[DFT-HSE06] NaBa2O6At [Fm-3m], uniaxially strained by -3.6% along [001], zero transverse strain: mean nearest-neighbour (NN) spacing = 2.172 angstrom, shortest O nearest-neighbour distance = 1.938 angstrom, distance from O to its farthest first-shell neighbor = 1.961 angstrom
[SevenNet-0 (machine-learned potential)] Cd7Se3Te4 [R3m], +1.2% shear deformation between [1-100] and [0001]: strain energy = 0.139 meV atom⁻¹, shear stress component = 0.111 GPa
[rev-vdW-DF2] W3Se4STe [Cm], at 2 GPa: cell volume per atom = 20.2 Å³ per atom
[DFT-r2SCAN] wolframite InTaO4 [P2/c], -2% biaxial strain parallel to (010): strong-absorption onset (α = 10 μm⁻¹) = 4.826 eV, R(589 nm) = 13.78 %, n at 589 nm = 2.181, optical constant k at λ = 589 nm = 0.000, n at 193 nm = 2.300, optical constant k at λ = 193 nm = 1.386
[DFT-PBEsol] Pb6CdS7 [I4/mmm], +0.5% biaxial strain in the (001) plane: cell volume per atom = 25.1 Å³ per atom
[PBEsol0] Sr3GeO [Pnma], +2.4% uniaxial strain along [010], other dimensions held (remark: doubtful: the k-mesh, or the interpolation on it, may be too coarse): calculated minimum direct band gap = 1.381 eV
[DFT-PBEsol] Pb7Se3Te4 [R-3m], under uniaxial strain of -0.8% in the [0001] direction: orientationally averaged effective hole mass (harmonic average) = 0.103 mₑ, strain energy = 0.275 meV atom⁻¹, applied uniaxial stress (σ > 0 for tension) = -0.335 GPa
[DFT-PBEsol] Hf2ZrN2 [R3m], at 10 GPa: near-Fermi-level density of states (DOS, window half-width ≈ 0.2 eV) = 0.432 states/eV per atom
[PBEsol+DMFT] HfMnPtRh [F-43m]: largest long-lived d-shell local moment in the paramagnetic state = 3.906 μ_B, max. d-shell μ_inst = 4.002 μ_B
[DFT-r2SCAN] BiPb2NbO6 [Amm2]: electron effective mass m* = 0.58 mₑ
[DFT-r2SCAN] Mg4RhHg2Ag [R-3m]: E_f = -0.29 eV per atom
[MACE-MPA-0+D3(BJ) (machine-learned potential)] wurtzite-stannite Cu2ZnGeS4 [Pmn2_1], under uniaxial strain of -0.8% in the [010] direction: strain energy = 0.302 meV atom⁻¹, applied uniaxial stress (σ > 0 for tension) = -0.657 GPa
[DFT-PBEsol] ZrRuSi [P-62m], +4.5% uniaxial strain along [11-20], other dimensions held (remark: doubtful: the k-mesh, or the interpolation on it, may be too coarse): R(589 nm) = 54.68 %, n at 589 nm = 4.098, optical constant k at λ = 589 nm = 3.191
[DFT-HSE06] Ba3Au2Zn2P4 [P-3m1], at 2 GPa: calculated bandgap = 0.00 eV
[r2SCAN+D3(BJ)] CH4 [I-43m] (remark: doubtful: two programs disagree under rev-vdW-DF2): cell volume per atom = 8.7 Å³ per atom
[DFT (LDA)] In2B4PSb5 [P3m1]: near-Fermi-level density of states (DOS, window half-width ≈ 0.4 eV) = 0.311 states/eV per atom
[DFT-HSE06] LiGaCl4 [I-4], at 0.5 GPa (remark: doubtful: two programs disagree under PBEsol): a-axis lattice constant = 5.631 angstrom, c = 10.13 angstrom, mean nearest-neighbour (NN) spacing = 2.216 angstrom, shortest Ga nearest-neighbour distance = 2.186 angstrom, distance from Ga to its farthest first-shell neighbor = 2.186 angstrom, relative volume variation = -8.730 %
[DFT-r2SCAN] La2Cu2AlInGa4 [Pmm2]: E_f = -0.58 eV per atom
[r2SCAN+D3(BJ)] CdSe [P63/mmc], started as NiAs type: Voigt–Reuss–Hill shear modulus = 15.85 GPa, VRH-averaged elastic modulus E = 44.34 GPa, elastic stiffness constant C11 = 99.74 GPa, elastic stiffness constant C12 = 61.74 GPa, elastic stiffness constant C13 = 52.91 GPa [measured: CdSe (P63mc): shear modulus 15.3 GPa, Young's modulus 42 GPa]
[TM] pyrite-type PbO2 [Pa-3]: cell volume per atom = 13.1 Å³ per atom [measured: PbO2 (P42/mnm): volume 13.88 Å³/atom (diffraction)]
[DFT-r2SCAN] CaB4O7 [Cmcm]: ΘD (elastic) = 975.4 K
[DFT-r2SCAN] FePt3Ni12 [P4/mmm], at 8 GPa: near-Fermi-level density of states (DOS, window half-width ≈ 0.4 eV) = 0.999 states/eV per atom, spin polarization ratio near the Fermi energy = -67.44 %, maximum site-projected spin moment = 3.098 μ_B
[DFT-HSE06] NbSn2S6 [P-31m]: near-Fermi-level density of states (DOS, window half-width ≈ 0.2 eV) = 0.179 states/eV per atom
[DFT-HSE06] kyanite (Al2SiO5) [P-1], -2.4% biaxial strain in the (100) plane: calculated minimum direct band gap = 8.198 eV [measured: unstrained Al2SiO5 (kyanite, P-1): band gap 9.4 eV (300 K, normal-incidence specular reflectance)]
[DFT-HSE06] MgHg2Zn3Te6 [Pmm2], at 2 GPa: electron effective mass m* = 0.10 mₑ
[r2SCANh] Pb5CdS3Te3 [P3m1]: strong-absorption onset (α = 10 μm⁻¹) = 1.771 eV, R(589 nm) = 49.23 %, n at 589 nm = 5.439, optical constant k at λ = 589 nm = 1.179, n at 193 nm = 1.148, optical constant k at λ = 193 nm = 1.568
[AM05] RbOsF6 [R-3m] (remark: doubtful: it includes the strain energy of another functional's geometry): E_f = -2.13 eV per atom
[BEEF-vdW] KCdN3O6 [R3]: E_f = -0.68 eV per atom
[DFT-HSE06] V2MoO8 [Cmm2], +1.5% uniaxial strain along [100], other dimensions held: calculated bandgap = 2.04 eV
[WC] MnAu4Mg3 [I4/mmm] (remark: doubtful: it includes the strain energy of another functional's geometry): E_f = -0.46 eV per atom
[DFT-r2SCAN] PdAg2Se [Cmcm], -2.25% biaxial strain parallel to (001): distance from Pd to its farthest first-shell neighbor = 2.430 angstrom, strain perpendicular to the (001) plane = 3.746 %
[DFT-PBEsol] MgZn3O4 [Cm]: orientationally averaged effective hole mass (harmonic average) = 0.644 mₑ